Computed values

Zr2PtS6 (P-31m, #162), +2% biaxial strain in the (0001) plane / vdW-DF3-opt1 / volume: 21.9 Å³ per atom
HfMnIrRh (F-43m, #216) / PET-OMat-S (machine-learned potential) / volume: 15.9 Å³ per atom
PtNi4 (I4/mmm, #139), spins ferromagnetic / GGA-PBEsol / volume: 11.5 Å³ per atom
Ti3Ni3PtP4 (Cm) / GGA-PBEsol / volume: 14.8 Å³ per atom
InAl5Sb6 (Pm, #6) / PET-OMAD-S (machine-learned potential) / volume: 29.9 Å³ per atom
Ba2MgN6Si6O6 (R-3, #148) / r²SCAN / volume: 13.6 Å³ per atom
15R-zinc sulfide (R3m, #160) / GGA-PBEsol / volume: 19.2 Å³ per atom [experimental value: volume = 19.85 Å³/atom (15-layer polytype, diffraction)]
Y3NiAl3Ge2 (P-62m, #189) / MACE-MPA-0 (machine-learned potential) / volume: 19.6 Å³ per atom [experimental value: volume = 19.31 Å³/atom (diffraction)]
C24H18NPS (P-1) / rVV10 / volume: 10.2 Å³ per atom [experimental value: volume = 10.67 Å³/atom (293 K, diffraction)]
CsHfBr3 (P6_3/mmc, #194) / GGA-PBEsol / volume: 31.2 Å³ per atom
RbAuF6 (R-3, #148), -0.5% biaxial strain in the (0001) plane / r²SCAN / volume: 15.5 Å³ per atom
C16H11ClO (P1, #1), -0.5% biaxial strain in the (001) plane / r2SCAN+D3(BJ)-ATM / volume: 10.0 Å³ per atom [experimental value: unstrained C16H11ClO (P1): volume = 10.22 Å³/atom (100 K, diffraction)]